{"compound": "K5NaI6O18", "space_group": "P3, no. 143", "system": "no spin", "method": "r2SCAN meta-GGA", "average volume per atom [Å³ per atom]": 18}
{"compound": "WAs2 (tungsten arsenide)", "space_group": "C2/m, no. 12", "method": "r2SCAN+rVV10", "average volume per atom [Å³ per atom]": 17}
{"compound": "NaIr2P2 (sodium iridium phosphide)", "space_group": "I4/mmm, no. 139", "method": "r2SCAN meta-GGA", "average volume per atom [Å³ per atom]": 18}
{"compound": "NaVO4H2", "space_group": "Pnma, no. 62", "method": "r2SCAN meta-GGA", "average volume per atom [Å³ per atom]": 12}
{"compound": "intermetallic Ba5Bi3", "space_group": "P63/mcm, no. 193", "method": "DFT (PBE)", "average volume per atom [Å³ per atom]": 46}
{"compound": "TlScF4 (thallium scandium fluoride)", "space_group": "C2/c, no. 15", "method": "r2SCAN+rVV10", "average volume per atom [Å³ per atom]": 16}
{"compound": "Y2Rh3Ge (yttrium rhodium germanide)", "space_group": "R-3m, no. 166", "method": "r2SCAN+rVV10", "average volume per atom [Å³ per atom]": 17}
{"compound": "Ni3Pd2Sb6 (nickel palladium antimonide)", "space_group": "P-3m1, no. 164", "method": "r2SCAN meta-GGA", "average volume per atom [Å³ per atom]": 19}
{"compound": "α-InI3O9", "measured": "volume = 15.97 Å³/atom (293 K, diffraction)", "method": "HSE06+D3", "average volume per atom [Å³ per atom]": 16}
{"compound": "intermetallic La2RuPt", "space_group": "Pm-3m, no. 221", "method": "r2SCAN meta-GGA", "average volume per atom [Å³ per atom]": 23}
{"compound": "Y2Hf4W9Re3", "space_group": "P-3m1", "method": "DFT (PBE)", "average volume per atom [Å³ per atom]": 19}
{"compound": "Ca2CuCd2P3 (calcium copper cadmium phosphide)", "space_group": "P63/mmc, no. 194", "method": "r2SCAN+rVV10", "average volume per atom [Å³ per atom]": 20}